Simulation summary

| crystal | symmetry | case | theory | remark | result | observed |
|---|---|---|---|---|---|---|
| WPtTe4 | P-6m2 | 4 GPa | rev-vdW-DF2 | - | near-Fermi-level density of states (DOS, window half-width ≈ 0.2 eV) 0.365 states/eV per atom | - |
| CuCdScO3 | P3m1 | - | r²SCAN | - | mean atomic volume 11.8 Å3/atom | - |
| HfZrGe2O8 | I-4m2 | - | GGA-PBEsol | - | density 6.443 g/cc; average nearest-neighbor distance 1.812 Å; length of lattice vector a 6.688 Å; lattice constant c 6.257 Å; mean distance between the germanium site and the 4 closest atoms 1.751 Å | - |
| LiInBr4 | Cmmm | - | r²SCAN | doubtful: it includes the strain energy of another functional's geometry | formation energy from the elements -1.35 eV atom⁻¹ | - |
| WMoO6 | P4cc | -1% biaxial strain in the (100) plane | CHGNet 0.3.0 (machine-learned potential) | - | mean atomic volume 14.3 Å3/atom | - |
| hcp lanthanum | P63/mmc | +0.8% equibiaxial strain in (0001) | GGA-PBEsol | - | out-of-plane strain normal to (0001) -0.571 % | - |
| CoSi (cobalt monosilicide) | P213 | at the lattice parameters of RhSi | PET-OMat-S (machine-learned potential) | - | longitudinal wave velocity of the polycrystalline aggregate 4.278 km/s; polycrystalline transverse sound velocity 2.976 km/s; Θ_D (elastic) 408.2 K | unstrained CoSi (P213): Debye temperature 625 K (single crystal, from elastic constants, from measured low-temperature elastic constants) |
| SnGeSi3 | R3m | - | GGA-PBEsol | - | near-Fermi-level density of states (DOS, window half-width ≈ 0.2 eV) 0.076 states/eV per atom | - |
| MgCd3S2Se2 | Amm2 | +1.2% equibiaxial strain in (010) | GGA-PBEsol | - | electron effective mass 0.11 m0 | - |
| defect chalcopyrite mercury gallium selenide | - | - | GGA-PBE | doubtful | static dielectric constant κ 14.1 | - |
| VSn2Se6 | P-3m1 | [11-20], [0001] shear strain component = +1.12% | PBE+D3(BJ) | - | calculated VBM–CBM gap 0.00 eV | - |
| LaLuO3 (lanthanum lutetium oxide) | P3m1 | -1.6% equibiaxial strain in (0001) | GW (G0W0 from PBE) | doubtful: the result may have an error that comes from the set-up or the analysis | calculated VBM–CBM gap 4.82 eV | unstrained LaLuO3 (perovskite, Pnma): optical gap 5.6 eV |
| Sr2SbCl | P3m1 | - | DFT-LDA | - | electron effective mass 0.26 m0 | - |
| GaAl2Sb3 | P-3m1 | - | vdW-DF2 | - | formation energy from the elements 0.04 eV atom⁻¹ | - |
| ZrHfTi2O8 | P-1 | +2% equibiaxial strain in (001) | GGA-PBE | - | length of lattice vector a 4.878 Å; b lattice parameter 5.775 Å; lattice constant c 5.631 Å; density 5.663 g/cc; average nearest-neighbor distance 1.992 Å; shortest Ti–neighbor distance in the first coordination shell 1.969 Å | - |
| α-Zr | P63/mmc | at 2 GPa | GGA-PBEsol | - | volumetric strain -1.950 % | - |
| BaTiO2S | P4/mmm | - | HSE | - | calculated direct band gap 1.798 eV | - |
| CrTiCN | Cm | - | revPBE | - | near-Fermi-level density of states (DOS, window half-width ≈ 0.4 eV) 0.287 states/eV per atom; maximum site-projected spin moment 1.909 μ_B | - |
| MgGeSi2N4 | I-4 | - | DFT-LDA | - | mean atomic volume 11.2 Å3/atom | - |
| CSi3 | P3m1 | +1.2% biaxial strain in the (0001) plane | Tersoff (force field) | - | strain energy E_s 3.430 meV atom⁻¹; mean in-plane stress (negative in compression) 3.089 GPa | - |
| InGa2N3 | Cm | +2% biaxial strain parallel to (100), zero out-of-plane strain | GGA-PBE | - | orientationally averaged effective hole mass (harmonic average) 0.162 m0; strain energy E_s 10.74 meV atom⁻¹; mean in-plane stress (negative in compression) 6.454 GPa | - |
| SrMnTiSe4 | Imma | - | DFT-LDA | - | net magnetization 0.70 μB/atom | - |
| ordered In0.5Ga0.5P | P3m1 | - | GW (G0W0 from LDA) | - | calculated VBM–CBM gap 1.28 eV | In0.5Ga0.5P (phase not stated): band gap 1.8 eV |
| Cu2InGaO4 | Pnnm | -1% biaxial strain in the (100) plane | GGA-PBE | - | length of lattice vector a 5.598 Å; b lattice parameter 11.49 Å; lattice constant c 3.155 Å; density 6.150 g/cc; average nearest-neighbor distance 1.908 Å; shortest Cu–neighbor distance in the first coordination shell 1.844 Å | - |
| YSc2InN4 | P2/m | - | LAK | - | calculated VBM–CBM gap 1.44 eV | - |
| MoNbCN | P4/mmm | - | PET-OMat-S (machine-learned potential) | - | mean atomic volume 10.7 Å3/atom | - |
| Ga5AlN6 | Cm | - | GFN1-xTB (tight binding) | - | mean atomic volume 12.8 Å3/atom | - |
| Al4Te2SeS | Cm | - | PET-OMAD-S+D3(BJ) (machine-learned potential) | - | mean atomic volume 25.3 Å3/atom | - |
| Fe7Ni | Im-3m | - | CHGNet 0.3.0 (machine-learned potential) | - | mean atomic volume 11.6 Å3/atom | - |
| Hg4Cr2As3I3 | Pm | spins ferromagnetic | GGA-PBEsol | - | net magnetization 0.66 μB/atom | - |
| PbCdS2 | P3m1 | - | HSE06@PBE | - | calculated VBM–CBM gap 1.66 eV | - |
| Nb2CSi | R-3m | - | PET-MAD-S 1.6 (machine-learned potential) | - | elastic constant C44 100.7 GPa; VRH Poisson's ratio 0.315; longitudinal wave velocity of the polycrystalline aggregate 6.795 km/s; polycrystalline transverse sound velocity 3.532 km/s; Θ_D (elastic) 487.6 K | - |